{"formula": "GdPoCl", "sg": "P4/nmm", "xc": "r2SCAN+rVV10", "volume [Å³/atom]": 26.9}
{"formula": "triclinic C16H14Cl2O2", "sg": "P-1", "xc": "r2SCAN+rVV10", "volume [Å³/atom]": 10.1}
{"formula": "tetragonal Pd2 Si2 Sr1", "sg": "P4/nmm", "xc": "r²SCAN", "volume [Å³/atom]": 18.5}
{"formula": "Sr6Bi3O", "sg": "Cmc21", "xc": "r2SCAN+rVV10", "volume [Å³/atom]": 39.1}
{"formula": "orthorhombic Ni5 P3 Si2", "sg": "Pbca", "experiment": "volume 12.50 Å³/atom (diffraction)", "xc": "r²SCAN", "volume [Å³/atom]": 12.3}
{"formula": "tetragonal Au2 Sc1 Y2", "sg": "P4/mbm", "xc": "r²SCAN", "volume [Å³/atom]": 24.1}
{"formula": "tetragonal Rh1 Ru2 Zr3", "sg": "P4/mmm", "xc": "r²SCAN", "volume [Å³/atom]": 17.4}
{"formula": "orthorhombic Al5 Nb1 Ti6", "sg": "Cmmm", "xc": "r²SCAN", "volume [Å³/atom]": 16.3}
{"formula": "triclinic C6H12CaN4O9S2", "sg": "P-1", "experiment": "volume 10.04 Å³/atom (298 K, diffraction)", "xc": "r2SCAN+rVV10", "volume [Å³/atom]": 9.6}
{"formula": "orthorhombic Cr2 Ni5 Rh1", "sg": "Immm", "xc": "r²SCAN", "volume [Å³/atom]": 11.6}
{"formula": "hexagonal Rh1 Sn1 Y1", "sg": "P-62m", "xc": "r²SCAN", "volume [Å³/atom]": 20.9}
{"formula": "triclinic C11H15ClN4O", "sg": "P-1", "xc": "r2SCAN+rVV10", "volume [Å³/atom]": 9.1}